Simulation summary

rutile CrO2 (space group P42/mnm)
functional: optB86b-vdW
net moment: 0.7 μB/atom
experiment: saturation moment per atom 0.677 μB (0 K)

CeAl2 (cerium dialuminide) (space group Fd-3m)
functional: vdW-DF2
energy of formation: -0.5 eV/atom
experiment: formation enthalpy -150 kJ/mol (powder, 300 K, direct isoperibol calorimetry)